pyrite-type MgTe2: calculated and measured properties

### Volume
| source | value | notes |
|---|---|---|
| HSEsol | 28.47 Å³/atom | calculated |
| GGA-PBEsol | 28.58 Å³/atom | calculated |
| HSE06 | 29.28 Å³/atom | calculated |
| rSCAN | 29.61 Å³/atom | calculated |
| r²SCAN | 29.63 Å³/atom | calculated |
| LDA | 27.94 Å³/atom | calculated |
| MACE-MPA-0 (machine-learned potential) | 29.96 Å³/atom | calculated |
| PBEsol+D3(BJ) | 27.09 Å³/atom | calculated |
| LAK | 30.91 Å³/atom | calculated |
| r2SCAN0 | 29.25 Å³/atom | calculated |
| r2SCAN+rVV10 | 29.13 Å³/atom | calculated |
| BLYP | 32.06 Å³/atom | calculated |
| GGA-PBE | 29.89 Å³/atom | calculated |
| rMS-RPBEl | 30.11 Å³/atom | calculated |
| lab | 28.89 Å³/atom | diffraction |

### Lattice constant a
| source | value | notes |
|---|---|---|
| GGA-PBEsol | 7 Å | calculated |
| GGA-PBE | 7.105 Å | calculated |
| r²SCAN | 7.079 Å | calculated |
| lab | 7.025 Å | diffraction |